We ran LDA on rhombohedral CuSnBiTe [#160] and found that its heat of formation is 0.13 eV per atom.
When CuAu-ordered CuInS₂ ((001)-plane biaxial strain: +1%, cell clamped out of plane) is calculated with r2SCAN+D3(BJ), the energy relative to the unstrained structure is 1.703 meV/atom and the average in-plane stress (tensile positive) is 1.607 GPa.
When GeSi7 [P3m1] (-0.5% biaxial strain in the (10-10) plane) is calculated with PBEsol, the energy relative to the unstrained structure is 0.672 meV/atom and the average in-plane stress (tensile positive) is -1.058 GPa.
We ran LDA+U on rhombohedral Ca₂CuO₂Br [#166] and found that its average volume per atom is 17.9 Å^3/atom.
We ran HSE06+BSE on triclinic ordered K₀.₅Rb₀.₅GaF₃ [#1] and found that its binding energy of the first direct exciton is 1.866 eV, its lowest dipole-allowed exciton energy is 4.599 eV and its n_BSE(589 nm) is 1.631.
When rock-salt AgCl is calculated with GFN1-xTB (tight binding), the average volume per atom is 21.7 Å^3/atom. In experiments on it, the volume is 21.33 Å³/atom (diffraction).
When monoclinic GeSi₃C₃Sn [#8] ((010)-plane biaxial strain: -0.5%) is calculated with PBEsol on HSE06 bands + SOC, the orientation-averaged electron mobility at room temperature is 2030 cm2/V·s, the mean mobility of electrons parallel to the strained plane at room temperature is 2172 cm2/V·s, the μ_e at room temperature (⊥ strained plane) is 1746 cm2/V·s, the one-third of the trace of the hole mobility tensor at room temperature is 545.7 cm2/V·s and the mean in-plane hole mobility at room temperature (plane of strain) is 790.9 cm2/V·s.
We ran PBEsol+D3(BJ) on tetragonal Ba₂HfSe₄ [#139] ((001)-plane biaxial strain: +0.5%) and found that its average volume per atom is 29.3 Å^3/atom.
When D022 TaAl₃ is calculated with r²SCAN, the lowest zone-center optical phonon frequency (negative if imaginary) is 164.7 cm⁻¹.
When hexagonal TeAsCl [#186] is calculated with LDA (remark: without LO-TO splitting), the highest-frequency Γ mode without LO–TO splitting is 263 cm⁻¹.
We ran PBEsol on YAgOS [R-3m] and found that its heat of formation is -2.01 eV per atom.
When cubic ordered HfAuIn₀.₂₅Ga₀.₇₅ [#215] (pressure: 1 GPa) is calculated with r²SCAN (remark: without LO-TO splitting), the highest-frequency Γ mode without LO–TO splitting is 195 cm⁻¹.
When trigonal BeS [#164] is calculated with HSE03, the calculated band-gap energy is 4.28 eV. As measured, BeS (F-43m) has a band gap of 5.5 eV.
When hexagonal LuAuGe [#186] (-1% [11̄00] uniaxial strain) is calculated with PBEsol, the average volume per atom is 19.4 Å^3/atom. Measurements on unstrained LuAuGe (P63mc) find a volume of 19.68 Å³/atom (diffraction).
When monoclinic SrAs₂ [#11] is calculated with r²SCAN, the bulk modulus is 46 GPa.
When tetragonal KInF₂Cl₂ [#123] is calculated with HSE06, the absorption edge at α = 10 μm⁻¹ is 6.223 eV, the reflectance (589 nm) is 4.665 %, the real refractive index (589 nm) is 1.551, the extinction coefficient κ (λ = 589 nm) is 0.000, the real refractive index (193 nm) is 1.770 and the extinction coefficient κ (λ = 193 nm) is 0.177.
We ran LDA on tetragonal ordered BeZnS₀.₅Te₁.₅ [#115] and found that its m_h* (harmonic average over directions) is 0.269 m_e.
When trigonal KLiCdTe₂ [#156] is calculated with HSEsol, the calculated band-gap energy is 1.62 eV.
We ran rVV10 on CdHg3O4 [Pm] (-1% biaxial strain in the (010) plane) and found that its energy relative to the unstrained structure is 1.399 meV/atom and its average in-plane stress (tensile positive) is -1.429 GPa.
When monoclinic MgZn₂Se₂Te [#8] is calculated with PET-OMat-S (machine-learned potential), the average volume per atom is 26.7 Å^3/atom.
When Sn2PtS3Se3 [P3m1] is calculated with SevenNet-l3i5+D3(BJ) (machine-learned potential) (remark: without LO-TO splitting), the highest-frequency Γ mode without LO–TO splitting is 300 cm⁻¹.
When orthorhombic ordered LiNi₂As₀.₅P₁.₅ [#38] is calculated with r²SCAN, the average volume per atom is 13.3 Å^3/atom.
We ran PBEsol on cubic Ca₈CoPt [#225] and found that its average DOS within approximately ±0.4 eV of the Fermi level is 0.776 states/eV per atom, its Voigt–Reuss–Hill shear modulus is 16.04 GPa, its Hill-averaged Young's modulus is 40.66 GPa, its maximum zone-centre vibrational frequency of the computational cell is 239.2 cm⁻¹, its Poisson's ratio (Hill) is 0.267 and its longitudinal sound velocity v_l (polycrystalline) is 4.210 km s⁻¹.
When SnPbCd2SeTe3 [Pm] is calculated with MS0, the average volume per atom is 33.9 Å^3/atom.